First-principles data

Task: estimate the HISS result for a Sb atom occupying a Se lattice site in a sheet of chromium selenide bromide (1 out of 12) (remark: doubtful).
Answer: EA 5.4 eV

Q: What does PBEsol+SOC give for NiFe(001) surface (space group #141) (film thickness 12.4 Å) (remark: doubtful: it includes the strain energy of another functional's geometry)?
A: The E_surf is 2.6 J m-2.

Task: estimate the SOGGA11 result for Co2Ni3Al3 (space group #38).
Answer: density of states within about 0.4 eV of the Fermi energy 0.789 states/eV per atom, near-E_F spin polarization -27.87 % and largest local magnetic moment (spin contribution) 0.655 μ_B

Q: What does WC give for the (001) surface of HfGe (space group Fm-3m) (21.5 Å film)?
A: The electron work function is 4.4 eV.

Q: What does r²SCAN give for Ca2Pt2GaSn3(010) surface (space group #8) (film thickness 6.6 Å)?
A: The E_surf is 0.9 J m-2.

Task: estimate the B1WC result for a neutral S monovacancy (site 2 of 4) in Pb6S4SeTe (space group #8) (36-atom simulation cell).
Answer: theoretical width of the largest electronic gap close to E_F 1.303 eV and theoretical highest occupied to lowest unoccupied eigenvalue gap 1.303 eV

Task: estimate the r²SCAN result for a neutral Ge monovacancy (site 2 of 2) in SnGe5N8 (space group #82) (28-atom simulation cell).
Answer: total spin moment per cell 4 μ_B and largest local magnetic moment (spin contribution) 0.558 μ_B

Task: estimate the N12-SX result for Zn2AlInN2O2 (space group #7).
Answer: theoretical band gap 2.5 eV

Task: estimate the OFR2 result for a Pt atom occupying a Ti lattice site in TiAu2 (space group #139) (1 out of 9) (remark: doubtful: it includes the strain energy of another functional's geometry).
Answer: substitutional energy 2.0 eV

Task: estimate the PBEsol result for GaAl4N5(100) surface (space group #82) (film thickness 13.9 Å).
Answer: theoretical lowest direct bandgap 0.879 eV

Task: estimate the r²SCANh result for RbZn2BO3Cl2 (space group #155).
Answer: theoretical width of the largest electronic gap close to E_F 5.281 eV and theoretical highest occupied to lowest unoccupied eigenvalue gap 5.281 eV
As measured, it has an optical gap of 6.25 eV (UV absorption edge).

Q: What does HSE06+D3(BJ) give for a sheet of VSe2H (space group #160) (thickness of 5 layers) (remark: doubtful)?
A: The EA is 4.2 eV.